DFT results

[r2SCAN+D3(BJ)-ATM] MgSiO3 (R32, rhombohedral): electron effective mass m* = 0.40 m₀
[r2SCAN+SOC] Ti2ReB2 (P4/mbm, tetragonal): formation enthalpy = -0.90 eV atom⁻¹
[HSE06] BeZn4Se2Te3 (Cm, monoclinic), at 3 GPa: atomic volume = 24.0 Å³/atom
[r2SCAN+rVV10] MoSn2S6 (R-3, rhombohedral): formation enthalpy = -0.59 eV atom⁻¹
[PBEsol] MnCuGa (P63/mmc, hexagonal), +2.4% biaxial strain in the (11-20) plane: density of states within about 0.2 eV of the Fermi energy = 0.606 states/eV per atom, DOS spin polarization near E_F = -34.68 %, largest single-site spin moment (m_max) = 3.016 μ_B, energy relative to the unstrained structure = 11.18 meV atom⁻¹, average in-plane stress (tensile positive) = 5.484 GPa
[r2SCAN+SOC] CaAu2Si2 (I4/mmm): density of states within about 0.2 eV of the Fermi energy = 0.262 states/eV per atom
[r2SCAN-L] BaAg5 (F-43m, cubic): atomic volume = 22.4 Å³/atom [measured: BaAg5 (P6/mmm): volume 21.94 Å³/atom (diffraction)]
[HSE06] Hf2Nb2CN (Cmmm, orthorhombic): density of states within about 0.2 eV of the Fermi energy = 0.385 states/eV per atom
[PBEsol+DMFT] Na2MoBr6 (R-3, rhombohedral): computed band gap E_g = 0.00 eV
[PBEsol] MgZrO3 (R3c, rhombohedral): atomic volume = 11.4 Å³/atom
[r2SCAN] Ga4N3As (P3m1, trigonal): ab-plane electron-phonon resistivity at 300 K = 24.19 micro-ohm cm, phonon contribution to the c-axis resistivity at 300 K = 42.19 micro-ohm cm, electron-phonon interaction constant lambda = 0.236, electronic mean free path ℓ at 300 K = 24.14 nm
[PBEsol] NbNiCuIn (F-43m, cubic): formation enthalpy = -0.08 eV atom⁻¹
[r2SCAN+D3(BJ)-ATM] Cd2OS (Cm, monoclinic): atomic volume = 19.9 Å³/atom
[r2SCAN] NbWMo2Si8 (Pmmm, orthorhombic): atomic volume = 13.7 Å³/atom
[r2SCAN] BaPdZnAl (R3m, rhombohedral): formation enthalpy = -0.52 eV atom⁻¹
[LAK] HfIrSn (F-43m, cubic): atomic volume = 21.7 Å³/atom
[PBEsol] GeSi2 (P-3m1, trigonal), at 0.5 GPa (remark: without LO-TO splitting): highest Γ-point phonon frequency = 491 cm^-1
[PBEsol+SOC] B2 LuZn (Pm-3m, cubic): computed band gap E_g = 0.00 eV
[HSE06+BSE] GeSiO4 (Cmmm, orthorhombic), +1.5% shear strain between [001] and [100]: refractive index at 589 nm including excitonic effects = 1.932
[r2SCAN-L] CuSiO3 (Pmma, orthorhombic), +1% biaxial strain in the (001) plane, other dimensions held (remark: not the ground state): net magnetization = 0.20 μB per atom
[mBEEF] ZrGa2Al3 (P-4m2, tetragonal): density of states within about 0.4 eV of the Fermi energy = 0.385 states/eV per atom
[HSE06] RuAsTe (P21/c, monoclinic): lattice constant a = 6.336 Å, unit-cell edge length b = 6.293 Å, unit-cell edge length c = 6.387 Å, theoretical density = 8.633 g/cc, mean nearest-neighbour (NN) spacing = 2.493 Å, β (conventional cell) = 113.5 deg [measured: density 8.58 g/cm³ (arsenopyrite type, 298 K, X-ray density)]
[PET-MAD-S 1.6 (machine-learned potential)] HgPbF6 (R-3, rhombohedral): formation enthalpy = -1.92 eV atom⁻¹
[PET-OMat-S (machine-learned potential)] Mg2PbSe4 (I-42m, tetragonal) (remark: without LO-TO splitting): highest Γ-point phonon frequency = 267 cm^-1
[optB88-vdW] TaCu2 (I4/mmm, tetragonal): density of states within about 0.2 eV of the Fermi energy = 0.787 states/eV per atom, avg. Fermi velocity v_F = 5.489 10⁵ m/s
[MACE-MPA-0 (machine-learned potential)] ω-Nb (P6/mmm, hexagonal): lowest zone-centre optic mode frequency (negative when imaginary) = -143.8 cm^-1
[r2SCAN+rVV10] YCuSnSe2S (Cc, monoclinic), -1.2% biaxial strain in the (100) plane: energy relative to the unstrained structure = 2.135 meV atom⁻¹, average in-plane stress (tensile positive) = -1.245 GPa
[LDA (VWN)] Hf2V2C3N (Pmmm, orthorhombic): density of states within about 0.2 eV of the Fermi energy = 0.395 states/eV per atom
[MACE-MPA-0 (machine-learned potential)] LaYMn2Rh2P4 (C222, orthorhombic): lowest zone-centre optic mode frequency (negative when imaginary) = 69.45 cm^-1
[LDA+U] CoPt3O6 (Cmmm) (remark: not the ground state): largest single-site spin moment (m_max) = 2.700 μ_B
[SCAN+rVV10] Cd2Zn2S3Se (R3m, rhombohedral): electron effective mass m* = 0.15 m₀
[LDA] BaMgCdSb2 (F222, orthorhombic): density of states within about 0.4 eV of the Fermi energy = 0.087 states/eV per atom